Within r²SCAN, Ca3SiO (Imma) (+2% biaxial strain in the (001) plane, other dimensions held) is found to have a calculated min. direct gap of 0.324 eV. When unstrained Ca3SiO (Imma) is measured, the band gap is 0.87 eV (powder, diffuse reflectance).
Within r2SCAN+rVV10, BaCoF₆ (R3̄m) is found to have a net spin moment of 0.62 μB/atom.
O3-NaCoO2 (R-3m) (+2% biaxial strain in the (0001) plane) was studied in GGA-PBEsol (remark: doubtful), where its (0001) out-of-plane strain equals -1.252 %.
SrAs₂O₆ (C2/m) was studied in r²SCAN, where its ε(0) equals 26.2.
Au3VTe4 (P-43m) was studied in HSE, where its softest optical mode frequency at q = 0 (negative if unstable) equals 34.19 cm⁻¹.
Within r²SCAN, Y₃ZrO (Pm3̄m) is found to have a formation energy per atom of -1.16 eV/atom.
Tl₂Ga₂Se₃Te (R3m) was studied in HSE06+D3(BJ), where its calculated min. direct gap equals 0.527 eV.
InAl4P3As2 (Imm2) (-1.2% biaxial strain in the (001) plane) was studied in GGA-PBEsol, where its softest optical mode frequency at q = 0 (negative if unstable) equals 62.68 cm⁻¹.